DFT results

palladium disulfide in Pbca (under biaxial strain of +1.6% in the (010) plane) was studied in PBE+D3(BJ), where its density of states within about 0.4 eV of the Fermi level equals 0.187 states/eV per atom, its energy relative to the unstrained cell equals 3.868 meV/atom and its mean in-plane stress, positive in tension equals 2.189 GPa.
Within PET-MAD-S 1.6+D3(BJ) (machine-learned potential), CuPt-ordered InGaAs2 in R3m is found to have an energy of formation of -0.4 eV/atom.
ordered In0.5Sc0.5N in P3m1 (pressurized to 12 GPa) was studied in RPBE, where its volume equals 14 Å³/atom.
cubic cadmium telluride was studied in HSE06 hybrid DFT, where its computed band gap equals 1.3 eV. Measurements on CdTe (F-43m) find a band gap of 1.44 eV.
Within DFT (PBEsol), natroxalate (NaCO2) (+1% [010] uniaxial strain, lateral dimensions fixed) is found to have a mean distance to the nearest neighbour of 1.537 Å, a shortest distance from Na to its first shell of neighbours of 2.350 Å and a longest distance from Na to its first shell of neighbours of 2.534 Å.
Zn5Sb in R32 was studied in DFT-LDA, where its density of states within about 0.2 eV of the Fermi level equals 0.287 states/eV per atom.
Within DFT (PBEsol), InScO3 in P6_3/mmc (under biaxial strain of -0.5% in the (0001) plane) is found to have a lattice constant a of 3.408 Å, a lattice constant c of 12.56 Å, a density of 5.464 g/cm³, a mean distance to the nearest neighbour of 2.075 Å, a shortest distance from In to its first shell of neighbours of 2.221 Å and a longest distance from In to its first shell of neighbours of 2.221 Å.
TaWS2Te2 in Cm was studied in rev-vdW-DF2, where its volume equals 22 Å³/atom.
Within GFN1-xTB (tight binding), In4PAs2Sb in Amm2 (uniaxially strained by +1.6% along [010]) is found to have a volume of 29 Å³/atom.
cubic aluminum arsenide ((110) biaxial strain, ε_∥ = +1.6%, ε_⊥ = 0) was studied in GLLB-SC (remark: doubtful), where its mean electron mass equals 0.33 m_e. Experiment gives unstrained AlAs (zincblende, F-43m) an electron mass of 0.35 m_e (X minimum).
Within DFT (PBE), Pt2Ni2GeSi3 in P4mm is found to have an energy of formation of -0.4 eV/atom.
Within SevenNet-0 (machine-learned potential), WTi2CrN4 in P-3m1 (remark: not the ground state) is found to have an energy of formation of -1.0 eV/atom.
Within r2SCAN meta-GGA, tetragonal tungsten trioxide in P4/ncc (under biaxial strain of +3.6% in the (001) plane) is found to have a mean in-plane stress, positive in tension of 9.498 GPa.
Within rigid-ion Morse (force field), ZrGe3O8 in C222 (under biaxial strain of -2% in the (100) plane) is found to have a volume of 11 Å³/atom.
Within r2SCAN meta-GGA, In2AlN3 in C2/m is found to have a density of 7.280 g/cm³, a mean distance to the nearest neighbour of 2.140 Å, a lattice constant a of 10.04 Å, a lattice constant b of 4.491 Å, a lattice constant c of 6.362 Å and a β of the conventional cell of 108.2 °.
Within r2SCAN meta-GGA, Pt2MnGa in Fm-3m (on the lattice of Ni2MnGa) is found to have a density of states within about 0.2 eV of the Fermi level of 0.423 states/eV per atom, a mean Fermi velocity of 6.918 10⁵ m/s, a spin polarisation near the Fermi level of -21.67 % and a largest spin moment on one atom of 3.702 μB.